1. permingeatite (Cu₃SbSe₄): rVV10 isotropic shear modulus 18.0 GPa, isotropic Young's modulus 49.0 GPa, isotropic Poisson's ratio 0.361, elastic constant C11 74.5 GPa, elastic constant C12 51.2 GPa, elastic constant C13 50.8 GPa [lab value: shear modulus 19 GPa (298 K), Young's modulus 53 GPa (298 K), Poisson's ratio 0.3 (polycrystal, 96.6% dense, 295 K, from measured sound velocities)]
2. LiBa₄Ga₅Se₁₂ [P4̄2₁c]: BEEF-vdW calculated least direct gap 1.72 eV
3. olivine LiNiPO₄: PBE (remark: without LO-TO splitting) highest zone-center phonon 1070 cm-1
4. CsIO3 [R3m]: PBE0 calculated band gap 5.3 eV [lab value: band gap 4.2 eV (powder)]
5. Ga₂Sn₂S₅ [Pna2₁]: r2SCAN lattice constant a 12.554 Å, lattice constant b 6.328 Å, lattice constant c 10.973 Å [lab value: a = 12.41, b = 6.22, c = 10.88 Å (diffraction, on the paper's own axes)]
6. K₂Mo₃O₁₀ [C2/c]: revPBE+D3 electronic permittivity 3.21
7. CsCl-type GdRh: optB86b-vdW lattice constant a 3.430 Å [lab value: a = 3.435 Å (diffraction)]
8. rock salt NbC: LDA (remark: the same as its TO mode, since it is a metal in this method) LO phonon at Γ 551 cm⁻¹
9. orthorhombic Cd₂SnO₄: r2SCANh volume 13 Å³/atom [lab value: volume 12.51 Å³/atom (diffraction)]
10. NiWO4 [P2/c]: rev-vdW-DF2 lattice constant a 4.558 Å, lattice constant b 5.667 Å, lattice constant c 4.926 Å, cell angle β 89.89 degrees [lab value: a = 4.599, b = 5.661, c = 4.907 Å (powder, on the paper's own axes)]
11. half-Heusler HfCoSb [F-43m]: PBE+U lattice constant a 6.065 Å [lab value: a = 6.04 Å]
12. cubic KTaO₃: MS2 lattice constant a 3.986 Å [lab value: a = 3.989 Å (single crystal)]
13. cyanospinel K₂Zn(CN)₄: rev-vdW-DF2 bulk modulus 19 GPa
14. Cu₃N [Pm3̄m]: B3LYP calculated band gap 1.7 eV [lab value: optical gap 1.92 eV (anti-ReO3, UV-vis absorption)]
15. Tl₃CuNb₂Se₁₂ [P2₁/c]: LAK lattice constant a 9.820 Å, lattice constant b 13.925 Å, lattice constant c 17.626 Å, cell angle β 117.70 degrees
16. B33 ZrNi [Cmcm]: r2SCAN+rVV10 lattice constant a 3.253 Å, lattice constant b 9.988 Å, lattice constant c 4.034 Å [lab value: a = 3.262, b = 9.972, c = 4.103 Å (orthorhombic Cmcm, 300 K, powder XRD, on the paper's own axes)]
17. Fe₂Ge₃ [P4̄c2]: LDA lattice constant a 5.418 Å, lattice constant c 8.777 Å [lab value: a = 5.599, c = 8.953 Å (single crystal, 298 K, single-crystal X-ray diffraction)]
18. β-GeS₂: HSE06 (remark: it relaxed far from the starting structure) formation energy -0.4 eV/atom [lab value: formation enthalpy -125 kJ/mol (at 298 K, by fluorine bomb calorimetry)]
19. Li(H₂SeO₃)(HSeO₃) [Pc], on the r2SCAN structure: QSGW calculated band gap 8.6 eV [lab value: optical gap 4.9 eV (single crystal, 298 K, approximate value, optical absorption edge)]
20. zinc blende ZnS [F4̄3m]: HSE06+D3 static dielectric constant 8 [lab value: static permittivity 8.37 (300 K)]
21. SbSeI [Pnma]: AM05 (remark: it relaxed far from the starting structure; without LO-TO splitting) highest zone-center phonon 215 cm-1 [lab value: SbSeI (Pnma): highest zone-centre phonon 207 cm⁻¹ (film, Raman)]
22. Nb₂AlC MAX phase: r2SCAN-L (remark: the same as without the splitting, since it is a metal in r²SCAN-L) highest phonon at Γ with LO-TO splitting 621 cm⁻¹
23. Mo3Sb7 [Im-3m]: SCAN longitudinal speed of sound 4.86 km/s, transverse speed of sound 2.54 km/s, Debye temperature 302 K [lab value: Debye temperature 283 K (polycrystal, calorimetric, relaxation calorimetry)]
24. L21 Pd₂ZrSn: vdW-DF-cx lattice constant a 6.556 Å [lab value: a = 6.561 Å (cubic MnCu2Al-type full Heusler, 300 K, powder XRD)]